DFT results

MgB4 (space group C2/m) | r²SCAN+rVV10 | magnetic moment 0.0 μB/atom
monoclinic Co₂WN₃ (space group Cm) | r²SCAN | bulk modulus B 147 GPa
triclinic Hg₁₀GeTcSe₄S₈ (space group P1) | r²SCAN+rVV10 | calculated electronic band gap 0.3 eV
trigonal Hf₉ZrInGa₃C₆Sb (space group P3m1) | r²SCAN | average volume per atom 16 Å3/atom
Li2B4N5H (space group Pnma) | PBEsol | weighted surface energy of the Wulff shape 0.58 J m⁻² | surface area fraction of the dominant form on the equilibrium crystal shape 67 % | flatness of the crystal's equilibrium form 2.74 | elongation of the Wulff shape 2.6 | sphericity of the Wulff shape 0.62 | formation energy at a particle size of 5 nm -0.999 eV/atom
trigonal Zn₁₇Hf₁₈N₃₆ (space group P3m1) | r²SCAN | bulk modulus B 191 GPa
orthorhombic AgInSnSeS₃ (space group Ima2), neutral vacancy on the Ag sublattice | r²SCAN | net magnetic moment of the vacancy supercell relative to the pristine supercell 0.00 Bohr magnetons
orthorhombic Mg₂CdTeSe₂ (space group Imm2) | r²SCAN | magnetic moment 0.0 μB/atom
MgScReN4 (space group Cmcm) | r²SCAN | formation energy from the elements -0.9 eV/atom
Ag2MgP2S6 (space group C2/c) | r²SCAN+U, scaled to measurement | r2SCAN+U-derived photon energy of Mn(II) emission 1.47 eV
(130)-oriented orthorhombic Sc₂Fe₂RuAl surface (space group Cmcm) | r²SCAN | E_vac − EF 3.6 eV
triclinic MnAl₇Nb₈O₃₁F (space group P1) | r²SCAN (remark: the magnetic order is undecided) | magnetic moment 0.1 μB/atom
(100)-oriented cubic Fe₅Al₈ surface (space group I4̄3m) | r²SCAN | E_vac − EF 4.1 eV
orthorhombic CsGaRhRuO₆ (space group C222₁) | r²SCAN+rVV10 | largest local moment 1.58 Bohr magnetons | μ_0M_s 0.00 T | ferromagnetic stabilization energy relative to the lowest competing magnetic order -5 meV per magnetic atom
tetragonal dysprosium niobate | r²SCAN | density 7.17 g/cm^3 | decomposition energy ΔEd (compound minus competing phases) -111 meV/atom
cubic Laves phase ThIr₂, compare: mixture | RPBE | V_RPBE 19.37 Å3/atom | RPBE enthalpy of formation ΔHf at 0 K -0.807 eV/atom [experiment: volume = 18.60 Å³/atom (diffraction), formation enthalpy = -234 kJ/mol (high-temperature direct synthesis calorimetry)]